With SevenNet-l3i5+D3(BJ) (machine-learned potential), we obtain for B1 Cu2 Ga1 Te4 (I-4, no. 82) a V/N of 24 Å³/atom. As measured, PtAl2 (Fm-3m) has a volume of 17.20 Å³/atom (diffraction). With HSE06, we obtain for fluorite-type platinum dialuminide a V/N of 17 Å³/atom. Calculations on Hg3ZnSe4 (I-42m) with r2SCAN+D3(BJ)+SOC yield a V/N of 27 Å³/atom. With HSE12s, we obtain for C4 Nb1 Si2 Ta1 (P3m1, no. 156) (-1.5% (10-10) biaxial strain) a V/N of 12 Å³/atom. With r2SCAN+SOC, we obtain for C1 Mo2 N1 Ru2 (Pm, no. 6) a V/N of 12 Å³/atom. Calculations on C3 Si2 Zr1 (P3m1, no. 156) with PET-OMAD-S (machine-learned potential) yield a V/N of 12 Å³/atom. With HSE12, we obtain for Hf1 N2 Ti3 Zr4 (Fmmm, no. 69) a V/N of 17 Å³/atom. With BLYP+D3(BJ)+SOC, we obtain for RbCdIrH6 (F-43m) a V/N of 12 Å³/atom. Calculations on Cu2CdGeSe3Te (Cm) (+0.5% uniaxial strain along [010]) with MACE-MPA-0 (machine-learned potential) yield a V/N of 25 Å³/atom. With r2SCAN, we obtain for Cd1 Se2 Zn1 (Cmmm, no. 65) a V/N of 27 Å³/atom. In experiments on unstrained CuAlO2 (R-3m), the volume is 10.04 Å³/atom (diffraction). Calculations on delafossite CuAlO2 (R-3m) (-1% uniaxial strain along [0001]) with rigid-ion Morse (force field) yield a V/N of 10 Å³/atom. Calculations on CsNaHgS2 (I-4m2) with mBEEF yield a V/N of 29 Å³/atom. With r2SCAN+D3(BJ)-ATM+SOC, we obtain for Ag2 Ga2 Zn1 (P-3m1, no. 164) a V/N of 18 Å³/atom. In the lab, Nb5 Ni1 (Fd-3m) at ambient pressure shows a volume of 16.44 Å³/atom (diffraction). With vdW-DF3-opt1, we obtain for Nb5 Ni1 (Cmmm, no. 65) (P = 10 GPa) a V/N of 16 Å³/atom. With r2SCAN+SOC, we obtain for PdAu (P-3m1) a V/N of 16 Å³/atom. With HSE06, we obtain for Bi1 In1 Nb6 (Pm-3, no. 200) a V/N of 19 Å³/atom. Calculations on Bi1 Fe2 O8 Sb1 (Immm, no. 71) (+1.6% [100] uniaxial strain) with r2SCAN yield a V/N of 12 Å³/atom. Calculations on Pb3Sn2Se2Te3 (R3m) with PBEsol yield a V/N of 30 Å³/atom. With HSE06, we obtain for Ag1 N1 Ni3 (Pm-3m, no. 221) (-1.5% (001) biaxial strain) a V/N of 11 Å³/atom. Calculations on Ru2 Sc3 Zn1 (P4/mmm, no. 123) with optB88-vdW yield a V/N of 17 Å³/atom. Calculations on Mn2Fe4Al3Sn3 (Imm2) with PBEsol yield a V/N of 16 Å³/atom. With r2SCAN, we obtain for HfWGe2Si2 (P4mm) a V/N of 15 Å³/atom. Calculations on Al3 Cu2 Ir1 (Cmmm, no. 65) with optB86b-vdW yield a V/N of 13 Å³/atom. Calculations on Cd2 Ra1 Sb2 (P-3m1, no. 164) (P = 6 GPa) with r2SCAN-L yield a V/N of 30 Å³/atom.